Q: What does PBEsol give for Ni$_2$LaP$_2$ in I4/mmm, tetragonal ((001)-plane biaxial strain: +1%)?
A: The electron-phonon resistivity at 300 K is 25.0 micro-ohm cm.
In the lab, unstrained Ni2LaP2 (I4/mmm) shows a resistivity of 152 μΩ cm (polycrystal, 300 K, four-probe ac).